Simulation summary

With PET-OMat-S (machine-learned potential), we obtain for YPd5Al2 (space group I4/mmm) (at 5 GPa) an atomic volume of 16 A^3/atom.

Calculations on Ag2CuAl4 (space group R3m) with LDA (remark: doubtful) yield a D(E) averaged from about 0.2 eV below to about 0.2 eV above E_F of 0.287 states/eV per atom.

With r2SCAN, we obtain for Ga2Al2NP3 (space group P3m1) (uniaxial [0001] strain of +3%) an atomic volume of 18 A^3/atom.

Measurements on Cu2ZnGeSe4 (I-42m) find a volume of 21.73 Å³/atom (diffraction). With PBEsol, we obtain for stannite Cu2ZnGeSe4 (space group I-42m) an atomic volume of 21 A^3/atom.

Calculations on Ag2TaPO6 (space group C2/m) with PET-MAD-S 1.6 (machine-learned potential) (remark: without LO-TO splitting) yield a top zone-centre optical mode of 1061 cm^-1.

With PET-OMat-S (machine-learned potential), we obtain for Sc4Ag2MgAl (space group R-3m) (uniaxial [11-20] strain of +1.5%) an atomic volume of 21 A^3/atom.

Calculations on C34H24O2 (space group C2/c) with rVV10 yield a Hill-averaged shear modulus G_H of 4.98 GPa, a modulus of elasticity (Hill average) of 13.13 GPa and a Voigt-Reuss-Hill Poisson ratio ν_VRH of 0.318.

With LAK, we obtain for ScSe3 (space group Cmcm) (uniaxial [010] strain of +2.4%) a D(E) averaged from about 0.2 eV below to about 0.2 eV above E_F of 0.143 states/eV per atom.

Calculations on Hg2Cd3S3Se2 (space group R3m) with r2SCAN yield an atomic volume of 27 A^3/atom.

Calculations on Ti2OF5 (space group Imm2) with BEEF-vdW yield a D(E) averaged from about 0.2 eV below to about 0.2 eV above E_F of 0.409 states/eV per atom, a spin polarisation of the electronic states near the Fermi level of 96.12 % and a largest atomic spin magnetic moment of 0.500 μ_B.

With PET-OMat-S (machine-learned potential), we obtain for EuNi2In2 (space group C2/m) a Hill-averaged shear modulus G_H of 24.32 GPa, a modulus of elasticity (Hill average) of 64.53 GPa, a Voigt-Reuss-Hill Poisson ratio ν_VRH of 0.327, a speed of sound (longitudinal, polycrystalline) of 3.449 km/s, a polycrystalline shear wave velocity of 1.749 km/s and a Debye temperature from elastic constants of 212.1 K.

With SevenNet-l3i5 (machine-learned potential), we obtain for Cu3HgTe4 (space group P-43m) a speed of sound (longitudinal, polycrystalline) of 2.952 km/s, a polycrystalline shear wave velocity of 1.270 km/s and a Debye temperature from elastic constants of 146.5 K.

With r2SCAN+D3(BJ), we obtain for InBi4Se7 (space group P-3m1) (-1% isotropic strain within the (0001) plane) a strain energy of 0.897 meV per atom and an average in-plane normal stress (+ tensile, − compressive) of -0.596 GPa.

In experiments on Ba2BiTaO6 (R-3), the band gap is 3.2 eV (film, 40 nm, optical absorption). Calculations on Ba2BiTaO6 (space group R-3) (at 2 GPa) with HSE06 yield a computed smallest direct gap of 3.593 eV and a median optical transition energy E_med of 8.688 eV.

Calculations on TlPbGeO3F (space group P-6m2) with GW (G₀W₀@r2SCAN) yield a computed smallest direct gap of 4.364 eV.

Experiment gives YTaO4 (P2/c) a volume of 12.22 Å³/atom (diffraction). With PBEsol, we obtain for M'-YTaO4 (space group P2/c) an atomic volume of 12 A^3/atom.